DFT results

## BaCdS2O8 (space group R-3), on the lattice of BaMnS2O8
HSE results
calculated smallest direct gap: 6.889 eV

## wurtzite magnesium telluride
GGA-PBEsol results
mean electron mass: 0.17 electron masses

## ordered PbS0.625Se0.125Te0.25 (space group P2/m), +4.5% [001] uniaxial strain
r²SCAN results
volume: 29.4 Å³ per atom

## Ta2MnIn (space group P4/mmm)
PET-OMat-S (machine-learned potential) results
shear modulus (Hill average): 54.50 GPa
Young's modulus (Hill average): 146.4 GPa
elastic constant C11: 304.4 GPa
elastic constant C12: 95.65 GPa
elastic constant C13: 96.45 GPa
elastic constant C33: 224.4 GPa

## NpIr2Si2 (space group P4/nmm), +0.75% [001] uniaxial strain
r²SCAN results
remark: not the ground state
density of states within about 0.2 eV of the Fermi level: 0.764 states/eV per atom
spin polarisation near the Fermi level: 43.30 %
largest spin moment on one atom: 3.474 μB
energy relative to the unstrained cell: 0.658 meV/atom
uniaxial stress, positive in tension: 1.638 GPa

## Cd2ZnS2Se (space group I4mm)
GGA-PBEsol results
volume: 19.5 Å³ per atom

## BeCu4S5 (space group R3m)
PET-OMat-S (machine-learned potential) results
elastic constant C44: 20.13 GPa
Poisson's ratio (Hill average): 0.389
longitudinal speed of sound in a polycrystal: 5.178 km/s
transverse speed of sound in a polycrystal: 2.207 km/s
elastic Debye temperature: 288.9 K

## H5NCl2 (space group Imm2), shear strain of +1.8% between the [010] and [001] directions
r²SCAN+D3(BJ) results
energy relative to the unstrained cell: 0.045 meV/atom
shear stress: 0.054 GPa

## Mg2PbS3 (space group P-3m1)
SCAN results
remark: doubtful: it includes the strain energy of another functional's geometry
energy of formation: -1.27 eV per atom

## TiVO4 (space group Pmmm)
GGA-PBEsol results
net moment: 0.17 μB per atom

## RbTe (space group P-62m), under 1 GPa pressure
HSE results
calculated smallest direct gap: 1.783 eV
hole mass (harmonic mean over directions): 1.201 m_e

## Li2ZnGeS4 (space group I-42m)
SevenNet-l3i5 (machine-learned potential) results
lowest optical phonon at the zone centre (negative if imaginary): 101.7 cm⁻¹

## TaCo2Al (space group Fm-3m), (001) biaxial strain, ε = -1%
BLYP results
remark: doubtful: the smearing may have much effect on the result
net moment: 0.50 μB per atom
experimental value: unstrained TaCo2Al (Fm-3m): saturation moment per atom 0.375 μB

## ScPtCo2 (space group P4/mmm)
HSE results
density of states within about 0.2 eV of the Fermi level: 0.246 states/eV per atom
spin polarisation near the Fermi level: -34.22 %
shear modulus (Hill average): 61.49 GPa
Young's modulus (Hill average): 160.2 GPa
elastic constant C11: 208.2 GPa
elastic constant C12: 167.3 GPa

## ordered LaP0.2Sb0.8 (space group I4/mmm)
GAM results
volume: 35.1 Å³ per atom

## V9MoW (space group Cm), under 4.5 GPa pressure
MACE-MPA-0 (machine-learned potential) results
volume: 13.6 Å³ per atom

## fcc ruthenium
AM05 results
volume: 13.3 Å³ per atom
experimental value: Ru (P63/mmc): volume 13.55 Å³/atom (diffraction)

## Sn4Si9C (space group Cm), -1.6% uniaxial strain along [001]
BEEF-vdW results
volume: 22.0 Å³ per atom

## C4Si (space group R3m), +1.2% [0001] uniaxial strain
GGA-PBEsol results
hole mass (harmonic mean over directions): 0.555 m_e
energy relative to the unstrained cell: 2.699 meV/atom
uniaxial stress, positive in tension: 9.635 GPa

## RbInBiH (space group P3m1)
HSE results
volume: 31.7 Å³ per atom

## Mg5SnS5Se (space group Pm)
GGA-PBEsol results
volume: 19.0 Å³ per atom

## Ba2Ca2SbBiSe (space group I4mm)
GGA-PBEsol results
calculated smallest direct gap: 0.455 eV

## TiW2Mo4Al (space group R3m), R3m configuration, 75% heteroatomic pairs
PET-OMat-S (machine-learned potential) results
volume: 15.7 Å³ per atom

## tetragonal SrCuO2
r²SCAN results
volume: 13.2 Å³ per atom